Ba$_{4}$As$_{2}$O (P2$_{1}$/m) by r²SCAN+rVV10 -> calculated E$_{g}$ (direct) 1.00 eV
PbRb$_{2}$Cl$_{2}$F$_{4}$ (I4/mmm) by HSE06 -> calculated E$_{g}$ (direct) 4.46 eV, calculated E$_{gap}$ with SO coupling 4.38 eV, calculated smallest same-k valence-to-conduction gap with SOC 4.46 eV
FeLa$_{6}$Cl$_{11}$ (C2/m) by HSE06 -> calculated E$_{g}$ (direct) 0.78 eV
Li2InIO6 (R3) by r2SCAN -> calculated E$_{g}$ (direct) 2.55 eV, calculated E$_{gap}$ with SO coupling 2.42 eV
C$_{8}$H$_{12}$Br$_{4}$CuN$_{6}$ (P2$_{1}$/c) by r²SCAN+rVV10 -> calculated E$_{g}$ (direct) 1.06 eV
BeSe (P4/nmm) by HSE06 -> calculated E$_{g}$ (direct) 3.50 eV, calculated E$_{gap}$ with SO coupling 3.34 eV, calculated smallest same-k valence-to-conduction gap with SOC 3.34 eV; vs experimental value: BeSe (F-43m): band gap = 4.2 eV; BeSe (zincblende, F-43m): smallest direct gap = 5.5 eV (direct gap at zone centre)
Sc$_{2}$EuTe$_{4}$ (P2/m) by HSE06 -> calculated E$_{g}$ (direct) 0.51 eV
RhScO$_{3}$ (P2$_{1}$/c) by HSE06 -> calculated E$_{g}$ (direct) 2.97 eV, calculated E$_{gap}$ with SO coupling 2.96 eV
C12H16N2O12 (P-1) by HSE06 -> calculated E$_{g}$ (direct) 4.51 eV, calculated E$_{gap}$ with SO coupling 4.45 eV
AlIn$_{2}$ScO$_{6}$ (R3) by HSE06 -> calculated E$_{g}$ (direct) 4.23 eV, calculated E$_{gap}$ with SO coupling 4.23 eV
Rb$_{3}$SiS$_{3}$ (C2/m) by HSE06 -> calculated E$_{g}$ (direct) 3.95 eV, calculated E$_{gap}$ with SO coupling 3.71 eV
MnZn$_{4}$Te$_{5}$ (P3m1) by HSE06 -> calculated E$_{g}$ (direct) 2.30 eV, calculated E$_{gap}$ with SO coupling 2.15 eV
beta-PbAlO$_{4}$B by HSE06 -> calculated E$_{g}$ (direct) 3.72 eV, calculated E$_{gap}$ with SO coupling 3.57 eV, calculated smallest same-k valence-to-conduction gap with SOC 3.57 eV
TlK$_{5}$F$_{6}$ (C2/m) by HSE06 -> calculated E$_{g}$ (direct) 6.12 eV, calculated E$_{gap}$ with SO coupling 5.73 eV, calculated smallest same-k valence-to-conduction gap with SOC 5.77 eV
2H-AgInO2 (P63/mmc) by GW (G0W0@r²SCAN) -> calculated E$_{g}$ (direct) 2.70 eV, quasiparticle renormalization factor Z at the VBM 0.75, Z$_{CBM}$ 0.81, calculated smallest same-k valence-to-conduction gap with SOC 2.67 eV; vs experimental value: AgInO2 (3-layer polytype, R-3m): smallest direct gap = 3.0 eV (powder, diffuse reflectance)
PbYAgF6 (P-31c) by HSE06 -> calculated E$_{g}$ (direct) 5.37 eV, calculated E$_{gap}$ with SO coupling 4.85 eV, calculated smallest same-k valence-to-conduction gap with SOC 5.06 eV